compound; symmetry; system; expt.; functional; volume [Å³/atom]
GeTiO3; P4mm; -; -; GGA-PBE; 13
CoSe (cobalt(II) selenide); #194; uniaxially strained by -1.2% along [0001]; unstrained CoSe (P63/mmc): volume = 15.12 Å³/atom (diffraction); GGA-PBEsol; 14
Ge3C; P3m1; -1.2% biaxial strain in the (10-10) plane; -; GFN1-xTB (tight binding); 18
NiSi (nickel monosilicide); #194; wurtzite starting geometry; NiSi (Pnma): volume = 12.10 Å³/atom (diffraction); GGA-PBEsol; 15
BiHf2LiO6; #123; -; -; GGA-PBE; 14
cubic gallium arsenide; -; -; volume = 22.59 Å³/atom (diffraction); GFN1-xTB (tight binding); 24
CoCrF6K; #15; -; -; PBE+U; 16
Co3NiSi8; Cmmm; +1.6% biaxial strain in the (001) plane; -; PET-MAD-S 1.6 (machine-learned potential); 13